Calculated properties

| Crystal | Symmetry | Theory | Lattice constant a [Å] | Lattice constant b [Å] | Lattice constant c [Å] | Cell angle β [degrees] | experiment |
|---|---|---|---|---|---|---|---|
| O'3-NaNiO2 | C2/m | vdW-DF3-opt2 | 5.399 | 2.843 | 5.536 | 111.11 | a = 5.319, b = 2.845, c = 5.583 Å (Rietveld refinement of powder X-ray and neutron diffraction, on the paper's own axes) |